crystal; symmetry; case; theory; result; observed
M'-type YTaO₄; -; ε_biax = +0.8% in the (001) plane; DFT (PBE); volume 12.7 Å³ per atom; unstrained YTaO4 (P2/c): volume = 12.22 Å³/atom (diffraction)
hexagonal SbPbO₂; P6₃/mmc; -; TPSS; electronic DOS in a window of about ±0.2 eV centered on the Fermi energy 0.315 states/eV per atom; -